With r2SCAN meta-GGA, we obtain for a neutral interstitial F atom in Mg₄PbP₂As₂ in P4/mmm (36-atom cell) a largest atomic shift in the host crystal of 0.124 Å. With rev-vdW-DF2, we obtain for a 2D sheet of α-SnO (3 layers) a cleavage energy of 0.42 J/m^2. With DFT (PBE), we obtain for the (1 0 0) Fe₂PtPd surface in I4/mmm (5.7 Å film) (remark: doubtful: it includes the strain energy of another functional's geometry) a γ_surf of 1.95 J/m^2. With PBE+D3(BJ), we obtain for Bi incorporated on the Se sublattice (site 1 of 7) in Hf₄Se₇Te in Pm (7.14% Bi) (remark: doubtful: the moment doesn't fit the electron count, so bands are partly filled on this k-mesh) a net spin magnetic moment per cell of 0.692 μB and a largest on-site spin moment of 0.156 μB. Calculations on a 2D sheet of ZrPt₂Se₃Te₃ in Cm (2 layers) with r2SCAN+D3(BJ) (remark: doubtful) yield a conduction band minimum below the vacuum level of 4.44 eV. With DFT-LDA, we obtain for the (1 1 0) surface plane of orthorhombic tridymite (SiO₂) in C222₁ (8.7 Å film) a conduction band minimum below the vacuum level of 2.74 eV. In the lab, SiO2 (phase not stated) shows an electron affinity of 0.9 eV. With r2SCAN meta-GGA, we obtain for a 2D sheet of MoSeTe in P6₃mc (1 layer) (remark: doubtful) an ionization potential (IP) of 5.67 eV. With SevenNet-l3i5 (machine-learned potential), we obtain for NaLiSc4Au2O8 in P-1 a bulk modulus B of 106 GPa. Calculations on Ga substituting for Pt (4-fold site) in Pt2HgSe3 in P-3m1 (1 in 12) with r2SCAN meta-GGA yield a length of lattice vector a of 7.440 Å, a c-axis lattice parameter of 5.433 Å, an average distance from the dopant site to its 4 nearest neighbors of 2.537 Å and a change in cell volume per atom of 0.809 %. Calculations on a 2D sheet of Pb₂Ge₂SSe₂Te with DFT (PBEsol) (remark: doubtful) yield an ionization potential (IP) of 4.27 eV. With DFT (PBE), we obtain for PbSnSTe in R3m (remark: doubtful) a lowest zone-center optical phonon frequency (negative if imaginary) of 25.95 cm⁻¹. With DFT (PBE), we obtain for the (1 0 0) HfTiGe₂Si₂ surface in C2 (8.8 Å film) a D(E) averaged from about 0.2 eV below to about 0.2 eV above E_F of 0.502 states/eV per atom. With WC, we obtain for the (11-20) CoNiSi₄ surface in R-3m (7.5 Å film) a D(E) averaged from about 0.2 eV below to about 0.2 eV above E_F of 0.387 states/eV per atom. With EAM (force field), we obtain for the (0 0 1) Ag surface (8.1 Å film) a γ_surf of 0.98 J/m^2. In the lab, Ag (Fm-3m) shows a mean surface energy of 1.14 J/m². With PBE0, we obtain for cubic CaTiO₃ in Pm-3m a calculated E_gap of 4.09 eV. In the lab, CaTiO3 (Pnma) shows a band gap of 3.4 eV. Calculations on the (10-10) 4H-SiC surface in P6₃mc (5.3 Å film, hydrogen-capped) with PBE0@PBE yield an ionization potential (IP) of 6.10 eV. Calculations on a neutral Zn vacancy in PbZnO2 in P4/nmm (32-atom cell, from the pure elements) with DFT (PBEsol) yield a formation enthalpy of 2.90 eV. Calculations on neutral interstitial N in Sc₃InN₄ in Cmmm (32-atom cell, from the pure elements) with MACE-MPA-0 (machine-learned potential) yield a formation enthalpy of 3.26 eV. With DFT (PBE), we obtain for Cs₇RbPb₂Cl₁₂ in R32 a density ρ of 3.534 g cm⁻³, an average nearest-neighbor distance of 3.146 Å, a length of lattice vector a of 13.50 Å, a c-axis lattice parameter of 16.57 Å, a mean Cs–neighbor distance (6 nearest neighbors) of 3.609 Å and a mean Rb–neighbor distance (6 nearest neighbors) of 3.339 Å. Calculations on Ti substituting for Ga in Ga2AlN3 in Immm (1 in 10) with HSEsol yield a calculated largest gap near E_F of 1.581 eV, a calculated highest occupied to lowest unoccupied eigenvalue gap of 1.089 eV, a net spin magnetic moment per cell of 1 μB and a largest on-site spin moment of 0.866 μB. Experimentally, Ga2AlN3 (alloy, P63mc) has a band gap of 4.09 eV (film, photoluminescence peak). With DFT (PBEsol), we obtain for the (1 1 1) NiAg₃ surface in Pm-3m (4.6 Å film) (remark: doubtful) a D(E) averaged from about 0.2 eV below to about 0.2 eV above E_F of 0.714 states/eV per atom. Calculations on Al₃PAs₂ in Imm2 with rev-vdW-DF2 yield a calculated E_gap of 1.53 eV. Calculations on the (0 0 1) HfZrO₄ surface in P-42₁m (6.4 Å film) with HSE06@PBE yield a calculated E_gap of 5.89 eV. Calculations on neutral antisite Sb on the Te sublattice (site 3 of 9) in a sheet of Bi₂Sb₄Te₉ (30-atom cell, from the pure elements) with DFT (PBEsol) (remark: doubtful) yield a formation enthalpy of 1.05 eV.